{"formula": "spinel In2MgS4", "xc": "HSE06 with spin-orbit coupling", "difference between the direct and fundamental band gaps (HSE06+SOC) [eV]": 0.00, "E_g(HSE06) − E_g(HSE06+SOC) [eV]": 0.02}
{"formula": "Sn3In2Ba3", "sg": "Cmcm, No. 63", "xc": "r2SCAN+rVV10", "degree of elongation of the equilibrium particle shape": 1.07, "flatness of the equilibrium crystal shape": 1.454, "percentage of total facet area from the dominant form in the equilibrium morphology [%]": 33, "mean surface energy of the equilibrium morphology [J/m^2]": 0.58, "E_f of a 5 nm nanoparticle [eV atom⁻¹]": -0.555, "particle sphericity from the Wulff construction": 0.91}
{"formula": "AlCrVC (10-11)", "sg": "P-3m1, No. 164", "xc": "r²SCAN", "surface formation energy [J/m^2]": 2.25}
{"formula": "TaCo2Te2 (100)", "sg": "Pnma, No. 62", "xc": "r²SCAN", "DFT-r2SCAN OH adsorption energy [eV]": 1.66, "DFT-r2SCAN OOH adsorption energy [eV]": 4.97, "r2SCAN adsorption energy difference (OH minus OOH) [eV]": -3.306}
{"formula": "Cr2CoSe4", "sg": "C2/m, No. 12", "xc": "r²SCAN", "largest atom-resolved magnetic moment [μB]": 2.81, "spontaneous magnetization [T]": 0.00, "FM stabilisation energy against the most favourable competing order [meV per magnetic atom]": -44}
{"formula": "ZnGdCsTe3", "sg": "Cmcm, No. 63", "xc": "r²SCAN", "largest atom-resolved magnetic moment [μB]": 7.02, "spontaneous magnetization [T]": 0.00, "FM stabilisation energy against the most favourable competing order [meV per magnetic atom]": -2.1}
{"formula": "Al2CdPt", "sg": "Cmcm, No. 63", "xc": "r²SCAN", "crystallographic density D_x [g/cm³]": 8.52, "energy of cohesion [eV atom⁻¹]": 4.04, "electronic DOS g(E_F) [per eV per atom]": 0.314}
{"formula": "Sr4As3", "sg": "Pbam, No. 55", "xc": "r2SCAN+rVV10", "bulk modulus [GPa]": 39}
{"formula": "Pd3Ag", "sg": "I4/mmm", "case": "(114) surface", "xc": "r²SCAN", "adsorption energy of intact H2S (r²SCAN) [eV]": -0.85}
{"formula": "Ga2AgLu (010)", "sg": "Cmcm, No. 63", "xc": "r²SCAN", "surface formation energy [J/m^2]": 0.91}
{"formula": "Pb3Zr5", "sg": "P63/mcm, No. 193", "xc": "r²SCAN", "mean atomic volume [Å³/atom]": 23.6, "experiment": "volume = 23.04 Å³/atom (diffraction)"}
{"formula": "Ag7Ba8NaTe8F8 (114)", "sg": "I-4m2, No. 119", "xc": "r2SCAN+rVV10", "surface formation energy [J/m^2]": 0.61}
{"formula": "TaAlO4", "sg": "C2/m, No. 12", "xc": "HSE06 with spin-orbit coupling where it matters, over all directions", "CBM effective mass [m_e]": 1.31}
{"formula": "Sb3AsS6", "sg": "Pmc21, No. 26", "xc": "vdW-DF-cx", "crystallographic density D_x [g/cm³]": 4.57, "E_hull (compound itself excluded from the hull) [meV/atom]": 7}
{"formula": "GeSi3O8", "sg": "P3221, No. 154", "xc": "HSE06", "computed direct band gap [eV]": 7.03}
{"formula": "Ga8Pt2Co3", "sg": "Cmmm, No. 65", "xc": "r²SCAN", "magnetic moment [Bohr magnetons per atom]": 0.00}